DFT results

formula  space group  case  functional  result  measured
CaHf₂O₆Pb  P4/mmm, No. 123  -  DFT-PBEsol  lattice constant a 4.082 Å; lattice constant c 8.172 Å; density 8.540 g/cm³; mean distance to the nearest neighbour 2.201 Å  -
AlGaIn₂S₆  P6̄m2, No. 187  at 2 GPa  DFT-PBEsol  lattice constant a 3.917 Å; lattice constant c 15.19 Å; density 4.268 g/cm³; mean distance to the nearest neighbour 2.410 Å; shortest distance from S to its first shell of neighbours 2.262 Å; longest distance from S to its first shell of neighbours 2.636 Å  -
AgCuO₄V₂  Cm, No. 8  -  PBE+U  lattice constant a 5.468 Å; lattice constant b 3.071 Å; lattice constant c 23.90 Å; β of the conventional cell 90.30 °  -
Cr₂Mg₃Si  Fd3̄m, No. 227  -  DFT-PBE  lattice constant a 11.79 Å  -
AgCu₂Ni  F4̄3m, No. 216  at 10 GPa  DFT-PBE  lattice constant a 5.830 Å; density 9.842 g/cm³; mean distance to the nearest neighbour 2.525 Å; mean distance from the Ag site to its 8 nearest neighbours 2.525 Å  -
zinc-blende cadmium sulfide  -  -  DFT-PBE  lattice constant a 5.927 Å; density 4.610 g/cm³; mean distance to the nearest neighbour 2.566 Å; shortest distance from S to its first shell of neighbours 2.566 Å; longest distance from S to its first shell of neighbours 2.566 Å  a = 5.83 Å (zincblende, 300 K), density 4.82 g/cm³ (cubic)
CoFeO₄  -  ultrathin sheet  DFT (LDA)  lattice constant a 2.752 Å; lattice constant b 4.768 Å; mean distance to the nearest neighbour 1.837 Å; height between the outermost atoms 1.885 Å; shortest distance from O to its first shell of neighbours 1.829 Å; longest distance from O to its first shell of neighbours 1.848 Å  -
AlInSe₃  P6₃/mmc, No. 194  at 6 GPa  DFT-PBE  lattice constant a 4.097 Å; lattice constant c 15.85 Å; density 5.459 g/cm³; mean distance to the nearest neighbour 2.513 Å; mean distance from the Se site to its first shell of neighbours 2.434 Å  -
cadmium metastannate (CdSnO₃)  R32, No. 155  +1.5% isotropic strain within the (112̄0) plane  DFT-PBE  lattice constant a 5.671 Å; lattice constant c 14.80 Å; density 6.853 g/cm³; mean distance to the nearest neighbour 2.132 Å; shortest distance from Cd to its first shell of neighbours 2.213 Å; longest distance from Cd to its first shell of neighbours 2.228 Å  unstrained CdSnO3 (perovskite type, Pnma): density 7.615 g/cm³ (X-ray cell volume)
Sm2Cr2Pt7Al16  Immm  -  DFT-PBE  lattice constant a 4.107 Å; lattice constant b 12.18 Å; lattice constant c 18.45 Å  -
Mg2SSe  P4/mmm  +0.75% uniaxial strain along [110]  DFT-PBEsol  lattice constant a 3.773 Å; lattice constant c 5.307 Å; density 3.509 g/cm³; mean distance to the nearest neighbour 2.653 Å; shortest distance from Se to its first shell of neighbours 2.653 Å; longest distance from Se to its first shell of neighbours 2.680 Å  -
Eu₄O₁₀Ti₃  I4/mmm, No. 139  -  PBE+U  lattice constant a 3.942 Å; lattice constant c 28.27 Å  a = 3.9, c = 28.1 Å (Sr4Ti3O10 type)
ordered GaP₀.₅Sb₀.₅  R3m, No. 160  +0.5% isotropic strain within the (0001) plane  DFT-PBE  lattice constant a 4.167 Å; lattice constant c 20.35 Å; density 4.757 g/cm³; mean distance to the nearest neighbour 2.470 Å; shortest distance from P to its first shell of neighbours 2.381 Å; longest distance from P to its first shell of neighbours 2.507 Å  -
B₂C₃Ca₄Fe₃  C2/m, No. 12  -  DFT-PBE  lattice constant a 11.96 Å; lattice constant b 3.704 Å; lattice constant c 9.976 Å; β of the conventional cell 113.8 °  -
Co₂NiRu₂Si₁₀  Cm, No. 8  -  DFT-PBEsol  lattice constant a 11.79 Å; lattice constant b 5.795 Å; lattice constant c 8.340 Å; density 5.414 g/cm³; mean distance to the nearest neighbour 2.317 Å; β of the conventional cell 134.8 °  -
rubidium hexafluoroarsenate (RbAsF₆)  R3̄, No. 148  -  DFT-PBEsol  lattice constant a 7.553 Å; lattice constant c 7.501 Å; density 3.688 g/cm³; mean distance to the nearest neighbour 1.914 Å  a = 7.497 Å (single crystal, single-crystal X-ray diffraction)
BiSb₃Se₃Te₃  R3m, No. 160  uniaxial strain ∥ [100]: +0.8%  PBE+D3(BJ)  lattice constant a 4.201 Å; lattice constant c 57.92 Å; density 6.753 g/cm³; mean distance to the nearest neighbour 2.948 Å; shortest distance from Se to its first shell of neighbours 2.820 Å; longest distance from Se to its first shell of neighbours 3.078 Å  -
K₂O₆SbV  Fm3̄m, No. 225  at 9 GPa  DFT-PBE  lattice constant a 7.730 Å; density 4.988 g/cm³; mean distance to the nearest neighbour 2.061 Å  -
PbSSnTe  Pmm2, No. 25  +0.5% isotropic strain within the (001) plane  DFT (LDA)  lattice constant a 4.282 Å; lattice constant b 6.099 Å; lattice constant c 4.490 Å; density 6.876 g/cm³; mean distance to the nearest neighbour 2.894 Å; shortest distance from S to its first shell of neighbours 2.724 Å  -
TiNbRuAl  F-43m  at 7.5 GPa  DFT-PBE  lattice constant a 6.249 Å; density 7.318 g/cm³; mean distance to the nearest neighbour 2.706 Å; shortest distance from Ti to its first shell of neighbours 2.706 Å; longest distance from Ti to its first shell of neighbours 2.706 Å; change in volume -4.029 %  -
Hg₆SeTe₆Zn  R3m, No. 160  uniaxial strain ∥ [0001]: -1%  DFT-PBEsol  lattice constant a 4.541 Å; lattice constant c 76.94 Å; density 7.664 g/cm³; mean distance to the nearest neighbour 2.752 Å; shortest distance from Zn to its first shell of neighbours 2.622 Å; longest distance from Zn to its first shell of neighbours 2.669 Å  -
Al₂NiTi  I4/mmm, No. 139  uniaxial strain ∥ [001]: +1.5%  DFT-PBE  lattice constant a 4.287 Å; lattice constant c 6.182 Å; density 4.692 g/cm³; mean distance to the nearest neighbour 2.643 Å; shortest distance from Ti to its first shell of neighbours 2.643 Å; longest distance from Ti to its first shell of neighbours 2.643 Å  -
Ag₂Al₃Co₂In₃  Pm, No. 6  -3% isotropic strain within the (001) plane  DFT-PBEsol  lattice constant a 5.119 Å; lattice constant b 4.049 Å; lattice constant c 8.198 Å; density 7.418 g/cm³; mean distance to the nearest neighbour 2.489 Å; shortest distance from Al to its first shell of neighbours 2.355 Å  -
ordered Sn₀.₁₂₅Ge₀.₁₂₅Si₀.₇₅  Pm, No. 6  uniaxial strain ∥ [010]: -0.75%  DFT-PBEsol  lattice constant a 6.858 Å; lattice constant b 3.930 Å; lattice constant c 6.871 Å; density 3.425 g/cm³; mean distance to the nearest neighbour 2.380 Å; shortest distance from Ge to its first shell of neighbours 2.395 Å  -
In₂N₅Sc₂Y  R3m, No. 160  +1.6% isotropic strain within the (0001) plane  DFT (LDA)  lattice constant a 3.309 Å; lattice constant c 39.03 Å; density 6.440 g/cm³; mean distance to the nearest neighbour 2.293 Å; shortest distance from In to its first shell of neighbours 2.312 Å; longest distance from In to its first shell of neighbours 2.337 Å  -
antimony telluride (Sb₂Te₃)  R3̄m, No. 166  -  PBE+D3(BJ)  lattice constant a 4.275 Å; lattice constant c 29.79 Å; density 6.616 g/cm³; mean distance to the nearest neighbour 3.035 Å  a = 4.264, c = 30.453 Å (tetradymite type), density 6.44 g/cm³ (298 K)
NbS2Cl2  C2/m  -  r2SCAN+D3(BJ)  lattice constant a 6.246 Å; lattice constant b 11.09 Å; lattice constant c 6.634 Å; density 3.526 g/cm³; mean distance to the nearest neighbour 2.322 Å; β of the conventional cell 110.9 °  a = 6.278, b = 11.091, c = 6.693 Å (crystal structure determination, on the paper's own axes), density 3.45 g/cm³ (monoclinic, X-ray density)
Au₂HgPb  P6̄m2, No. 187  at 0.5 GPa  DFT (LDA)  lattice constant a 4.355 Å; density 14.67 g/cm³; mean distance to the nearest neighbour 2.797 Å; mean distance from the Pb site to its 6 nearest neighbours 2.889 Å  -
HfO₈TiV₂  Imm2, No. 44  +1.6% isotropic strain within the (001) plane  DFT (LDA)  lattice constant a 6.529 Å; lattice constant b 6.600 Å; lattice constant c 5.830 Å; density 6.031 g/cm³; mean distance to the nearest neighbour 1.888 Å; shortest distance from V to its first shell of neighbours 1.856 Å  -
BCoDyMn₃  P6/mmm, No. 191  -  DFT-PBE  lattice constant a 5.096 Å; lattice constant c 7.025 Å  -
Ge₃SSe₄Sn₂  Cm, No. 8  -  DFT-r2SCAN  lattice constant a 12.70 Å; lattice constant b 5.813 Å; lattice constant c 9.050 Å; density 5.345 g/cm³; mean distance to the nearest neighbour 2.586 Å; β of the conventional cell 131.7 °  -
Al₃Ga₅S₂Se₆  P3m1, No. 156  -1% isotropic strain within the (0001) plane  PBE+D3(BJ)  lattice constant a 3.681 Å; lattice constant c 32.03 Å; density 4.275 g/cm³; mean distance to the nearest neighbour 2.429 Å; shortest distance from Al to its first shell of neighbours 2.436 Å; longest distance from Al to its first shell of neighbours 2.563 Å  -